At the DFT-PBEsol level, Zr$_{6}$PdSe$_{2}$ (space group P-62m) shows a minimum optical phonon frequency ω$_{min}$ at the Γ point (imaginary modes negative) of 91.45 cm^-1. According to PET-MAD-S 1.6 (machine-learned potential), Au$_\text{Zn}$ in Mg$_{2}$IrZn$_{2}$ (space group C2/c) (1 out of 12) has an energy of substitution of -0.37 eV. At the DFT-PBEsol level, V$_{2}$OH$_{2}$F$_{2}$ (space group C2/c) shows a transverse sound velocity v$_{t}$ of the polycrystalline aggregate of 3.246 km/s and a Debye temperature from elastic constants of 489.6 K. At the r²SCAN+D3(BJ) level, P$_\text{Te}$ (site 3 of 3) in Hf$_{4}$S$_{4}$SeTe$_{3}$ (space group P1) (1 out of 6) shows a unit cell dimension a of 3.710 angstrom, a unit-cell parameter b of 6.454 angstrom, a unit-cell edge length c of 13.23 angstrom, an avg. dopant–NN distance (3 neighbors) of 2.536 angstrom and an atomic volume change ΔΩ/Ω$_{0}$ of -1.756 %. According to DFT-PBEsol, Zn$_{3}$CdTa$_{2}$N$_{6}$ (space group C2) (remark: doubtful: the cell and its end members may not have kept one structure) has an energy of mixing ΔE$_{mix}$ (reference states: Cd$_{2}$TaN$_{3}$ and Zn$_{2}$TaN$_{3}$, both in space group C2/m) of -51.32 meV per atom. According to DFT (r2SCAN), Pb$_\text{Bi}$ in Sc$_{4}$BiTe$_{3}$ (space group I4/mmm) (1 out of 4) has an electronic DOS in a window of about ±0.4 eV centered on the Fermi energy of 0.673 states/eV per atom. According to PET-MAD-S 1.6 (machine-learned potential), SrSn$_{2}$Ge$_{2}$ (space group P-3m1) has a minimum optical phonon frequency ω$_{min}$ at the Γ point (imaginary modes negative) of 66.19 cm^-1. At the r²SCAN-L level, Ge$_\text{Mo}$ (6-fold site) in Mo$_{3}$B$_{2}$ (space group P4/mbm) (8.33% Ge doping) shows an electronic DOS in a window of about ±0.4 eV centered on the Fermi energy of 0.508 states/eV per atom. According to DFT (r2SCAN), CeCoGeH (space group P4/nmm) has a V/N of 14.7 Å³/atom. Experiment gives it a volume of 15.78 Å³/atom (diffraction). According to EV93, Sc5Co4Pd (space group P4/mmm) has an electronic DOS in a window of about ±0.2 eV centered on the Fermi energy of 0.620 states/eV per atom. According to DFT (r2SCAN), a (10-11) slab of KTaO$_{3}$ (space group R-3) (13.6 Å thin film) has a surface energy per unit area of 0.59 J/m^2. According to HSE03, a (110) slab of inverse Heusler Mn$_{2}$CoSb (4.2 Å thin film) has a calculated E$_{g}$ of 0.00 eV. At the DFT (r2SCAN) level, a (10-10) slab of Ti$_{6}$CoS$_{2}$ (space group P-62m) (5.8 Å thin film) shows an E$_{vac}$ − E$_{F}$ of 3.81 eV. At the DFT (r2SCAN) level, neutral V$_\text{Pt}$ (next to 4 Nb and 8 Pt) in NbPt$_{6}$Sn (space group P4/mmm) (simulation box of 32 atoms) shows an electronic DOS in a window of about ±0.4 eV centered on the Fermi energy of 0.520 states/eV per atom. At the hybrid DFT (HSE06) level, a (100) slab of HfPd$_{2}$Cu (space group I4/mmm) (9.8 Å thin film) shows an E$_{vac}$ − E$_{F}$ of 4.07 eV. At the PET-OMat-S+D3(BJ) (machine-learned potential) level, Ac$_{4}$Se$_{2}$TeSH$_{4}$ (space group C2/m) shows a V/N of 21.0 Å³/atom.